Simulation summary

TaPb₂ScO₆ (P2₁/c), external pressure of 6 GPa by DFT (LDA) (remark: doubtful: it includes the strain energy of another functional's geometry) => enthalpy relative to the Fm-3m structure -22.93 meV/atom
Pd5Al3 (Cmmm) by PET-MAD-S 1.6 (machine-learned potential) => volume 14.4 Å³ per atom
Co₅Pt₂Fe₇ (P4/mmm), external pressure of 6 GPa by DFT-PBEsol => change in volume -2.596 %
CO₂ (carbon dioxide) (Pnma) by MGGAC => hole mass (harmonic mean over directions) 4.284 m_e
L12 Pd₃Ti by MACE-MPA-0 (machine-learned potential) => energy of formation -0.64 eV per atom [lab value: Pd3Ti (P63/mmc): formation enthalpy -260 kJ/mol]
FeZnZr2O6 (R3) by DFT-PBEsol => energy of formation -2.46 eV per atom
Ag₂CdC₂O₆ (P-3) by DFT (LDA) => mean electron mass 0.55 electron masses
HBr₃ (P2₁/m) by DFT (LDA) => energy of formation -0.46 eV per atom
wurtzite-derived Zn₂PN₃, (001) plane strained biaxially by -1% by DFT-PBEsol => energy relative to the unstrained cell 3.077 meV/atom, mean in-plane stress, positive in tension -4.149 GPa
MoWNbSe₆ (Cm), (010) plane strained biaxially by -2% by r²SCAN+D3(BJ) => lattice constant a 12.64 Å, lattice constant b 3.388 Å, lattice constant c 9.865 Å, density 7.751 g/cm³, mean distance to the nearest neighbour 2.524 Å, shortest distance from Mo to its first shell of neighbours 2.526 Å
Ni₄CuCo₃ (Cm), (001) plane strained biaxially by +1.5% by DFT-r2SCAN => volume 10.9 Å³ per atom
Sc₂YLa₃O₆ (C2/m) by DFT-PBEsol => density of states within about 0.4 eV of the Fermi level 0.335 states/eV per atom
Pb₇Gd₃ (Cmmm) by HSEsol => net moment 2.15 μB per atom
NaBrF₂ (R-3m), (0001) plane strained biaxially by -2.4% by DFT-HSE06 => strain normal to the (0001) plane 1.313 %
ScMn2Al5 (I4/mmm) by DFT-r2SCAN => lattice constant a 3.975 Å, lattice constant c 15.64 Å, density 3.894 g/cm³, mean distance to the nearest neighbour 2.639 Å, shortest distance from Al to its first shell of neighbours 2.582 Å, longest distance from Al to its first shell of neighbours 2.924 Å
VNb₂Ta₃As₃P₃ (C2), uniaxially strained by +4.5% along [001] by DFT-r2SCAN => volume 16.7 Å³ per atom